formula  symmetry  theory  result  experiment
cubic lanthanum sesquioxide  -  HSEsol  lattice parameter a 11.264 Å  a = 11.309 Å (cubic, powder, 298 K, minority phase in V-Fe-Ti-Cr-La alloy, 5 at% La, XRD Rietveld refinement)
lithium aluminium oxide  P4_12_12  vdW-DF2  lattice parameter a 5.263 Å; c 6.314 Å  a = 5.169, c = 6.268 Å (γ)
sulvanite copper niobium selenide  P-43m  PBE0  lattice parameter a 5.734 Å  a = 5.654 Å (powder)
barium nickel tantalate  P-3m1  revPBE+D3  lattice parameter a 5.764 Å; c 7.096 Å  a = 5.755, c = 7.075 Å (diffraction)
cesium erbium zinc selenide (CsErZnSe3)  Cmcm  revPBE  lattice parameter a 4.208 Å; lattice parameter b 16.691 Å; c 11.061 Å  a = 4.117, b = 15.816, c = 10.857 Å (153 K, diffraction, on the paper's own axes)
GdVO4  I41/amd  r2SCAN0  lattice parameter a 7.187 Å; c 6.314 Å  a = 7.213, c = 6.348 Å
rock-salt BaTe  Fm-3m  HSE06  lattice parameter a 7.047 Å  a = 7 Å (cF8)
zinc-blende ZnSe  F-43m  r2SCAN+D4  lattice parameter a 5.645 Å  a = 5.667 Å (cubic)
thallium cadmium iodide (Tl4CdI6)  P4/mnc  SCAN  lattice parameter a 9.256 Å; c 9.758 Å  a = 9.229, c = 9.605 Å (293 K, diffraction)
titanium tin carbide MAX phase  -  SCAN  lattice parameter a 3.159 Å; c 13.636 Å  a = 3.16, c = 13.68 Å
AsK3Se11Ta2  Cc  revPBE+D3  lattice parameter a 14.731 Å; lattice parameter b 12.609 Å; c 9.775 Å; unit-cell angle β 100.30 deg  -
B2 AuSc  -  LDA  lattice parameter a 3.320 Å  a = 3.369 Å (experimental lattice constant quoted from earlier work)
potassium metasilicate  P2_1/c  optB88-vdW  lattice parameter a 6.270 Å; lattice parameter b 12.754 Å; c 15.747 Å; unit-cell angle β 107.49 deg  -
intermetallic LaIn3  Pm-3m  PBE0  lattice parameter a 4.760 Å  a = 4.739 Å
witherite (barium carbonate)  Pnma  PBE  lattice parameter a 6.577 Å; lattice parameter b 5.349 Å; c 8.949 Å  a = 6.436, b = 5.31, c = 8.912 Å (298 K, diffraction, on the paper's own axes)
CdEuGeSe4  Ama2  PBE+D3  lattice parameter a 10.583 Å; lattice parameter b 10.416 Å; c 6.682 Å  a = 10.752, b = 10.627, c = 6.674 Å (293 K, X-ray diffraction, on the paper's own axes)
BGO (bismuth orthogermanate)  -  PBEsol  lattice parameter a 10.498 Å  a = 10.524 Å (diffraction)
intermetallic Y5Pb3  P6_3/mcm  RPBE  lattice parameter a 9.153 Å; c 6.734 Å  -
PbBi2S4  Pnma  PBE+D3  lattice parameter a 11.673 Å; lattice parameter b 4.067 Å; c 14.486 Å  a = 11.79, b = 14.59, c = 4.1 Å (orthorhombic galenobismutite, Pnam, Pnam setting, X-ray diffraction, on the paper's own axes)
jadarite B3HLiNaO8Si  -  r²SCAN  lattice parameter a 6.743 Å; lattice parameter b 13.808 Å; c 7.671 Å; unit-cell angle β 124.17 deg  -
tetragonal barium metatitanate  -  HSEsol  lattice parameter a 3.931 Å; c 4.031 Å  a = 4, c = 4.03 Å (tetragonal perovskite (E2_1))
Cr3Si-type triniobium aluminide  -  PBE  lattice parameter a 5.196 Å  a = 5.187 Å (Cr3Si type)
Br2CuO2Sr2  I4/mmm  PBE  lattice parameter a 3.989 Å; c 19.661 Å  a = 3.991, c = 17.136 Å (diffraction)
farringtonite magnesium orthophosphate  -  revPBE+D3  lattice parameter a 5.120 Å; lattice parameter b 8.239 Å; c 8.864 Å; unit-cell angle β 121.84 deg  a = 7.604, b = 8.239, c = 5.079 Å (farringtonite, Mg3(PO4)2-I, 298 K, P21/n setting, powder XRD, on the paper's own axes)
bcc elemental rubidium  -  revPBE+D3  lattice parameter a 5.642 Å  a = 5.59 Å (12 K)
strontium monoaluminate  P2_1  optB86b-vdW  lattice parameter a 5.190 Å; lattice parameter b 8.817 Å; c 8.423 Å; unit-cell angle β 93.59 deg  a = 8.444, b = 8.822, c = 5.16 Å (298 K, powder diffraction, on the paper's own axes)
Cl7Nb3Se5  P2_1/m  vdW-DF-cx  lattice parameter a 7.567 Å; lattice parameter b 12.583 Å; c 8.118 Å; unit-cell angle β 107.52 deg  -
intermetallic ErPdBi  F-43m  r²SCAN  lattice parameter a 6.634 Å  a = 6.595 Å (300 K, powder X-ray diffraction)
foordite (tin niobate)  -  AM05  lattice parameter a 17.175 Å; lattice parameter b 4.877 Å; c 5.592 Å; unit-cell angle β 91.84 deg  SnNb2O6 (C2/c): a = 17.12 Å (film, 20 nm, X-ray diffraction, on the paper's own axes)
β-tungsten oxide (O29W10)  -  B3LYP  lattice parameter a 12.113 Å; lattice parameter b 3.790 Å; c 23.869 Å; unit-cell angle β 94.13 deg  a = 12.08, b = 3.782, c = 23.62 Å (polycrystal, powder X-ray diffraction, on the paper's own axes)
EuLiPSe4  Ama2  LAK  lattice parameter a 9.927 Å; lattice parameter b 10.031 Å; c 7.617 Å  a = 10.559, b = 10.415, c = 6.492 Å (crystal structure refinement, on the paper's own axes)
Na2Be4(B2O5)(BO3)2  P1  vdW-DF2  lattice parameter a 8.969 Å; lattice parameter b 12.915 Å; c 15.454 Å; angle between the b and c axes 90.01 deg; unit-cell angle β 89.98 deg; angle between the a and b axes 69.62 deg  -